First-principles data

According to SevenNet-0 (machine-learned potential), Al4AsP3 (P-43m) has a volume per atom of 21.5 Å3/atom.

According to DFT-r2SCAN, cubic Laves phase SrPt$_{2}$ has a volume per atom of 20.1 Å3/atom.

According to DFT-PBE, tetragonal Ba$_{4}$Hf$_{2}$ZrTiO$_{12}$ (I4mm, no. 107) has a volume per atom of 14.5 Å3/atom.

At the DFT-PBEsol level, tetragonal ScBa$_{2}$BiO$_{6}$ (P4/mmm, no. 123) (P4/mmm chemical order, 33% hetero-pairs) shows a volume per atom of 14.8 Å3/atom.

At the SCAN level, CaB2PtO6 (R-3) (+1.5% biaxial strain in the (10-10) plane) shows a volume per atom of 10.8 Å3/atom.

At the rigid-ion Morse (force field) level, orthorhombic Ba$_{2}$SrTi$_{3}$O$_{9}$ (Pmm2, no. 25) (uniaxial strain ε = -1.2% along [001]) (remark: doubtful) shows a volume per atom of 12.5 Å3/atom.

According to MACE-MPA-0+D3(BJ) (machine-learned potential), trigonal Ga$_{2}$AlP$_{3}$ (P3m1, no. 156) ((0001) biaxial strain, ε = +2.4%) has a volume per atom of 20.9 Å3/atom.

At the DFT (LDA) level, Sc2Ge2S5 (P-3m1) shows a volume per atom of 19.4 Å3/atom.

At the PET-OMAD-S (machine-learned potential) level, rhombohedral Zr$_{2}$CN (R-3m, no. 166) shows a volume per atom of 12.2 Å3/atom.

According to MACE-MPA-0 (machine-learned potential), MgNb2O6 (P-421m) (+0.75% uniaxial strain along [110]) has a volume per atom of 12.2 Å3/atom. Experimentally, unstrained MgNb2O6 (Pbcn) has a volume of 11.31 Å³/atom (diffraction).

At the Stillinger-Weber (force field) level, trigonal Hg$_{2}$Zn$_{4}$Se$_{3}$Te$_{3}$ (P3m1, no. 156) shows a volume per atom of 27.0 Å3/atom.

At the DFT-PBEsol level, cubic HfCoSi (F-43m, no. 216) ((110) biaxial strain, ε = -2.25%) shows a volume per atom of 15.3 Å3/atom.

At the PET-OMAD-S (machine-learned potential) level, trigonal MgSnN$_{2}$ (magnesium tin nitride) (P3m1, no. 156) (under 10 GPa pressure) shows a volume per atom of 13.1 Å3/atom.

According to PET-OMat-S (machine-learned potential), monoclinic Nb$_{2}$O$_{5}$ (niobium pentoxide) (P2/m, no. 10) (uniaxial strain ε = -1% along [010]) has a volume per atom of 14.3 Å3/atom. Experiment gives unstrained Nb2O5 (C2/c) a volume of 11.91 Å³/atom (diffraction).

According to rigid-ion Morse (force field), Mg3Zn2O5 (R-3m) has a volume per atom of 9.3 Å3/atom.

According to DFT (LDA), 1T-niobium diselenide has a volume per atom of 20.1 Å3/atom. In experiments on NbSe2 (P-6m2), the volume is 21.56 Å³/atom (diffraction).